[EAM (force field)] AlCu [P-1]: mean atomic volume = 13 Å³/atom [measured: AlCu (C2/m): volume 14.03 Å³/atom (diffraction)]
[PBE+U] FeMn2SO7 [Cm]: mean atomic volume = 13 Å³/atom
[PET-MAD-S 1.6 (machine-learned potential)] TiO2 [Fd-3m]: mean atomic volume = 24 Å³/atom [measured: TiO2 (P42/mnm): volume 10.39 Å³/atom (diffraction)]
[GFN1-xTB (tight binding)] Ga2Al2SbAs3 [Fmm2], at 1 GPa: mean atomic volume = 23 Å³/atom
[PET-OMAD-S (machine-learned potential)] Sc3Co2Si3 [Cmcm]: mean atomic volume = 15 Å³/atom
[DFT (PBEsol)] beta-Si3N4 [P63/m], biaxial ε_∥ = -1.6%, (0001) plane: mean atomic volume = 10 Å³/atom [measured: unstrained Si3N4 (P63/m): volume 10.42 Å³/atom (diffraction)]
[PBE+D3] AlN: mean atomic volume = 11 Å³/atom [measured: volume 10.43 Å³/atom (diffraction)]
[r2SCAN meta-GGA] cubic CsO4Cl [F-43m]: mean atomic volume = 20 Å³/atom [measured: volume 21.01 Å³/atom (diffraction)]
[PET-OMAD-S+D3(BJ) (machine-learned potential)] In2Al2S5O [C2], +1% uniaxial strain along [100]: mean atomic volume = 17 Å³/atom
[PET-OMAD-S (machine-learned potential)] monoclinic LiYO2, uniaxial strain ε = -3.6% along [010]: mean atomic volume = 13 Å³/atom [measured: unstrained LiYO2 (P21/c): volume 12.87 Å³/atom (diffraction)]
[SCAN] TaMoW2 [Pmmm]: mean atomic volume = 16 Å³/atom
[DFT (PBEsol)] Pt3PdZn4 [Pmm2], biaxial ε_∥ = +0.75%, (001) plane: mean atomic volume = 14 Å³/atom
[EAM (force field)] Ru, biaxial ε_∥ = +3%, (10-10) plane: mean atomic volume = 14 Å³/atom [measured: unstrained Ru (P63/mmc): volume 13.57 Å³/atom (diffraction)]
[DFT-LDA] MnAs [P63/mmc], starting from the P63/mmc structure: mean atomic volume = 14 Å³/atom [measured: MnAs (Pnma): volume 16.73 Å³/atom (diffraction)]
[DFT (PBE)] omega-phase Ti, uniaxial strain ε = -0.5% along [11-20]: mean atomic volume = 17 Å³/atom [measured: unstrained Ti (P63/mmc): volume 17.64 Å³/atom (diffraction)]
[DFT (PBEsol)] CaCu5-type LaNi5, biaxial ε_∥ = -0.8%, (0001) plane: mean atomic volume = 14 Å³/atom [measured: unstrained LaNi5 (P6/mmm): volume 14.42 Å³/atom (diffraction)]
[DFT (PBEsol)] fluorite-type Al2Cu [Fm-3m], at 5 GPa: mean atomic volume = 15 Å³/atom [measured: Al2Cu (I4/mcm) at ambient pressure: volume 14.96 Å³/atom (diffraction)]
[SevenNet-0 (machine-learned potential)] Cd3BN3 [P4/mmm]: mean atomic volume = 14 Å³/atom
[DFT (PBE)] TaNb3Bi4 [Pmm2], uniaxial strain ε = -2% along [001]: mean atomic volume = 23 Å³/atom
[WC] TaPO5 [C2/c]: mean atomic volume = 13 Å³/atom [measured: TaPO5 (P21/c): volume 14.08 Å³/atom (diffraction)]
[PET-OMAD-S (machine-learned potential)] Mn3Ir [P63/mmc], -2.25% uniaxial strain along [1-100]: mean atomic volume = 11 Å³/atom
[CHGNet 0.3.0 (machine-learned potential)] TiVO4 [P-421m], biaxial ε_∥ = +1.5%, (001) plane: mean atomic volume = 11 Å³/atom
[PET-OMAD-S (machine-learned potential)] TaNb2C3 [Immm], +2% biaxial strain in the (001) plane: mean atomic volume = 11 Å³/atom
[MACE-MPA-0 (machine-learned potential)] Sc4TiN4P [Cm], -3% biaxial strain in the (100) plane: mean atomic volume = 12 Å³/atom
[DFT (PBEsol)] Ge5Si6 [C2/c], at 6 GPa: mean atomic volume = 16 Å³/atom
[DFT (PBE)] VTaSi2 [Pmmm], at 10 GPa: mean atomic volume = 14 Å³/atom
[DFT (PBE)] HfTiCSi [R3m]: mean atomic volume = 14 Å³/atom
[DFT (PBE)] SnO2 [P6222]: mean atomic volume = 23 Å³/atom [measured: SnO2 (P42/mnm): volume 11.91 Å³/atom (diffraction)]
[DFT (PBE)] WN [P63mc]: mean atomic volume = 12 Å³/atom [measured: WN (P-6m2): volume 10.23 Å³/atom (diffraction)]
[CHGNet 0.3.0 (machine-learned potential)] In3GaN4 [P3m1], biaxial ε_∥ = +2%, (0001) plane: mean atomic volume = 15 Å³/atom
[non-SCC DFTB (tight binding)] SiO2 [Pna21], +1.2% uniaxial strain along [001]: mean atomic volume = 14 Å³/atom [measured: unstrained SiO2 (P3221): volume 13.03 Å³/atom (diffraction)]
[DFT (PBEsol)] LuAuAl [F-43m]: mean atomic volume = 22 Å³/atom